First-principles data

## InB5N4P2 [No. 8]
PBE+D3(BJ) results
volume: 11.9 Å³ per atom

## WMo2VTe8 [No. 6], (001)-plane biaxial strain: -0.5%
PBE+D3(BJ) results
longest distance from Te to its first shell of neighbours: 2.806 Å
strain normal to the (001) plane: 0.402 %

## Li2BiSbS4 [No. 51], under 1 GPa
PBE results
longest distance from Bi to its first shell of neighbours: 2.844 Å
change in volume: -1.625 %

## Zn4S3Se [No. 156]
HSE06@PBE results
computed band gap: 2.73 eV

## CdZn3S3Se [No. 8], (001)-plane biaxial strain: +1.6%
PBE results
remark: without LO-TO splitting
top optical phonon: 299 cm⁻¹

## InGaAlN3 [No. 156], -1.2% uniaxial deformation along [0001]
MACE-MPA-0 (machine-learned potential) results
energy relative to the unstrained cell: 1.902 meV/atom
uniaxial stress, positive in tension: -4.043 GPa

## HfNiGe [No. 216], +2% biaxial (001) strain at constant perpendicular cell length
PBEsol results
mean distance to the nearest neighbour: 2.538 Å
shortest distance from Hf to its first shell of neighbours: 2.538 Å
longest distance from Hf to its first shell of neighbours: 2.538 Å

## Co7Pd3 [No. 156], -0.5% uniaxial deformation along [1-100]
PET-OMat-S (machine-learned potential) results
volume: 12.4 Å³ per atom

## β1-Ni3Si
GFN1-xTB (tight binding) results
volume: 12.7 Å³ per atom

## TaCo2 [No. 139], under 9 GPa
PBE results
volume: 12.8 Å³ per atom
observed: TaCo2 (Fd-3m) at ambient pressure: volume 12.59 Å³/atom (diffraction)

## Ni3Cd3Se4 [No. 6]
PBEsol results
energy of formation: -0.21 eV per atom

## body-centered tetragonal In
LDA results
volume: 25.0 Å³ per atom
observed: volume 26.02 Å³/atom (diffraction)